Calculated properties

Task: estimate the PBEsol result for Ga1 Hf3 O1 (space group Cmcm).
Answer: shear modulus 73 GPa and Young's modulus 190 GPa

Task: estimate the r2SCAN+rVV10 result for cadmium(II) telluride.
Answer: shear modulus 14 GPa and Young's modulus 37 GPa
When it is measured, the shear modulus is 14.2 GPa and the Young's modulus is 36.5 GPa (polycrystal, 298 K, hot-pressed Irtran).

Task: estimate the r2SCAN+rVV10 result for Er1 I6 Li2 Na1 (space group C2).
Answer: shear modulus 10 GPa and Young's modulus 24 GPa

Q: What does r2SCAN give for Co3 Ni8 (space group C2/m)?
A: The shear modulus is 102 GPa and the Young's modulus is 266 GPa.

Q: What does r2SCAN give for Sb1 Ti2 Zr1 (space group Cmcm)?
A: The shear modulus is 42 GPa and the Young's modulus is 112 GPa.

Task: estimate the r2SCAN+U result for Co1 O8 P2 Sn1 (space group P2$_1$/m).
Answer: shear modulus 45 GPa and Young's modulus 103 GPa

Q: What does r2SCAN give for Ga1 In1 Mg1 Te4 (space group I$\bar{4}$)?
A: The shear modulus is 15 GPa and the Young's modulus is 39 GPa.

Task: estimate the r2SCAN result for Ga1 Ge1 O3 (space group C2/c).
Answer: shear modulus 48 GPa and Young's modulus 126 GPa

Q: What does r2SCAN+U give for CuGeO3 (space group P21/c)?
A: The shear modulus is 74 GPa and the Young's modulus is 194 GPa.

Q: What does r2SCAN+rVV10 give for As1 Cd2 P3 Sn2 (space group C2)?
A: The shear modulus is 30 GPa and the Young's modulus is 77 GPa.

Task: estimate the r2SCAN result for β-aluminium trifluoride.
Answer: shear modulus 67 GPa and Young's modulus 140 GPa

Task: estimate the r2SCAN+D4 result for rhombohedral Sb2Se3 (space group R-3m).
Answer: shear modulus 21 GPa and Young's modulus 51 GPa

Task: estimate the r2SCAN result for Gd1 Na1 Se2 (space group R$\bar{3}$m).
Answer: shear modulus 27 GPa and Young's modulus 66 GPa

Task: estimate the r2SCAN+U result for Cu2 O2 Pb1 (space group C2/c).
Answer: shear modulus 20 GPa and Young's modulus 53 GPa

Q: What does r2SCAN give for Pb2 Pt3 Te2 (space group R$\bar{3}$m)?
A: The shear modulus is 9 GPa and the Young's modulus is 25 GPa.

Task: estimate the r2SCAN+rVV10 result for Mg1 P1 Rh1 (space group Pnma).
Answer: shear modulus 62 GPa and Young's modulus 163 GPa

Task: estimate the r2SCAN+D4 result for SiS (space group Cmc21).
Answer: shear modulus 21 GPa and Young's modulus 51 GPa

Task: estimate the r2SCAN result for Ruddlesden-Popper Ba$_3$Zr$_2$S$_7$ (space group I4/mmm).
Answer: shear modulus 34 GPa and Young's modulus 86 GPa
Experiment gives Ba3Zr2S7 (P42/mnm) a Young's modulus of 69 GPa (nanoindentation of a single crystal).

Task: estimate the r2SCAN result for Al2 Ca1 N4 Si1 (space group I$\bar{4}$2m).
Answer: shear modulus 85 GPa and Young's modulus 217 GPa

Task: estimate the r2SCAN result for La2YC (space group P-3m1).
Answer: shear modulus 20 GPa and Young's modulus 51 GPa

Q: What does r2SCAN+rVV10 give for As1 Sb1 Se3 (space group P2$_1$/c)?
A: The shear modulus is 13 GPa and the Young's modulus is 33 GPa.

Task: estimate the r2SCAN result for Er2CuSe (space group Cmcm).
Answer: shear modulus 40 GPa and Young's modulus 104 GPa

Q: What does r2SCAN+rVV10 give for La4PtSe3 (space group Cmmm)?
A: The shear modulus is 32 GPa and the Young's modulus is 84 GPa.

Q: What does r2SCAN+rVV10 give for C3 Hf4 (space group C2/m)?
A: The shear modulus is 147 GPa and the Young's modulus is 354 GPa.

Q: What does r2SCAN give for BaPt2O6 (space group P-31m)?
A: The shear modulus is 34 GPa and the Young's modulus is 91 GPa.

Q: What does r2SCAN+U give for Hf2 Li3 O10 V3 (space group P$\bar{1}$)?
A: The shear modulus is 63 GPa and the Young's modulus is 155 GPa.

Task: estimate the r2SCAN result for β-disodium diuranate.
Answer: shear modulus 39 GPa and Young's modulus 98 GPa

Q: What does r2SCAN give for Mg3Ni2O4(O2) (space group C2/m)?
A: The shear modulus is 91 GPa and the Young's modulus is 231 GPa.

Task: estimate the r2SCAN result for ordered BeTe$_{0.5}$Se$_{0.5}$ (space group I$\bar{4}$2d).
Answer: shear modulus 49 GPa and Young's modulus 119 GPa

Q: What does PBEsol give for B2 Cr1 Mn1 (space group Amm2)?
A: The shear modulus is 213 GPa and the Young's modulus is 514 GPa.

Task: estimate the r2SCAN result for Pd2 Ti3 (space group P4/mmm).
Answer: shear modulus 56 GPa and Young's modulus 149 GPa

Task: estimate the r2SCAN result for Ca3 O7 Sn2 (space group Cmc2$_1$).
Answer: shear modulus 71 GPa and Young's modulus 183 GPa